* rhombohedral CH6BF4N3 (space group R3m), 4 GPa: PBEsol+D3(BJ) calculated band gap 5.59 eV; vs experiment: CH6BF4N3 (R3m) at ambient pressure: optical gap 6.42 eV (UV transmission cut-off edge)
* rhombohedral Cd6S5Te (space group R3), uniaxial [1-100] strain of +1%, laterally clamped: r2SCANh calculated band gap 1.90 eV
* Ca2Au3P (space group R-3m): DFT-HSE06 calculated band gap 0.00 eV
* tetragonal CaPb2Se3 (space group I4/mmm): DFT-HSE06 calculated band gap 1.41 eV
* MgCd3S4 (space group R-3m): r2SCANh calculated band gap 1.78 eV
* rhombohedral PbHfS3 (space group R3c), under biaxial strain of -2.4% in the (0001) plane: vdW-DF3-opt2 calculated band gap 0.99 eV
* rhombohedral CuAlTe2 (space group R3m): GAM calculated band gap 0.00 eV; vs experiment: CuAlTe2 (I-42d): band gap 2.06 eV
* VFeCoGa (space group F-43m): PBEsol+SOC calculated band gap 0.00 eV
* orthorhombic CsRbSrH4 (space group Cmcm): DFT-HSE06 calculated band gap 3.87 eV
* orthorhombic Ni4SnSi3 (space group Cmm2), in the Ni4GeSi3 lattice: DFT-r2SCAN calculated band gap 0.00 eV
* tetragonal Ca2SnO4 (space group I4/mmm): DD-RSH-CAM calculated band gap 5.93 eV; vs experiment: Ca2SnO4 (Pbam): band gap 5.05 eV
* tetragonal Sc5Rh4Pd (space group P4/mmm): DFT-PBEsol calculated band gap 0.00 eV